Calculated properties

Formula & Space group & System & Method & Result & measured \\
\hline
As2 Cd1 & I4$_{1}$22, #98 & - & r2SCAN+rVV10 & formation energy -0.13 eV atom⁻¹ & formation enthalpy = -0.0607 eV/atom (298 K) \\
Zr$_{2}$CS MAX phase & - & - & r2SCAN & cell volume per atom 15.5 Å³/atom & volume = 15.12 Å³/atom (diffraction) \\
Cl1 N1 O2 & Pmmn, #59 & - & HSE06 & computed E$_{g}$ 4.45 eV & - \\
Ag1 C2 N3 & P3$_{1}$21, #152 & - & r2SCAN & electronic part of the relative permittivity (ε$_{el}$) 3.84 & - \\
Cs2 O2 & Immm, #71 & - & HSE06 & total magnetic moment per atom 0.00 Bohr magnetons per atom & - \\
As1 In1 Pd5 & P4/mmm, #123 & wavelength: 633, thickness: 10 & r2SCAN & metric chroma (C*) 6; flat-surface solar absorptance 36 %; light transmittance τ$_{v}$ of a layer of thickness 10 nm under daylight illumination 20 %; spectral bandwidth of optical hyperbolicity 0.00 eV; polarization-dependent reflectance difference (633 nm) 4 points & - \\
F4 Mg1 Sr1 & Cmc2$_{1}$, #36 & - & PBEsol & computed minimum direct energy gap 6.84 eV & - \\
Hf1 Sn1 Th1 & I4/mmm, #139 & - & PBE & formation energy -0.38 eV atom⁻¹ & - \\
Ba2Ru2Ge & Immm & wavelength: 633, thickness: 10 & PBEsol & smallest eigenvalue of the plasma frequency tensor 1.54 eV; plasma frequency anisotropy ω$_{p}$,mid/ω$_{p}$,max along the principal axes 0.89; reflectance R at λ = 633 nm 56 %; LSPR quality factor −ε′/ε″ (λ = 633 nm) 0.11; L* value 79; CIE a* 2 & - \\
Al3 N5 Zn1 Zr1 & R3m, #160 & - & r2SCAN+rVV10 & formation energy -1.45 eV atom⁻¹ & - \\
ordered Rb$_{0.5}$K$_{0.5}$GeI$_{3}$ & P2$_{1}$, #4 & - & HSE06 & computed minimum direct energy gap 3.20 eV & - \\
awaruite (FeNi$_{3}$) & - & - & r2SCAN & Fermi velocity (RMS average) 5.80 10⁵ m/s; squared plasma energy (ħω_p)² of the majority spin channel less that of the minority channel 35.0 eV² & - \\
Ba1 C1 O3 & P6$_{3}$mc, #186 & - & r2SCAN & ρ$_{calc}$ 4.33 g/cm^3; E$_{compound}$ − E$_{competing}$ phases 17 meV/atom; atomisation energy per atom 6.07 eV atom⁻¹ & Ba1 C1 O3 (witherite, Pnma): density = 4.308 g/cm³ (299 K, X-ray cell volume) \\
Cs3 H3 S2 & P4/n, #85 & - & r2SCAN+rVV10 & ρ$_{calc}$ 3.75 g/cm^3; E$_{compound}$ − E$_{competing}$ phases 49 meV/atom; atomisation energy per atom 2.73 eV atom⁻¹ & - \\
K2 O3 Pb2 & I2$_{1}$3, #199 & - & r2SCAN & total magnetic moment per atom 0.00 Bohr magnetons per atom & - \\
antiperovskite Sr3PbN & - & wavelength: 633, thickness: 10 & PBE & b* color value (+ yellow, − blue) -11; metric chroma (C*) 12; flat-surface solar absorptance 65 %; light transmittance τ$_{v}$ for a 10-nm-thick layer 57 %; spectral bandwidth of optical hyperbolicity 0.00 eV & - \\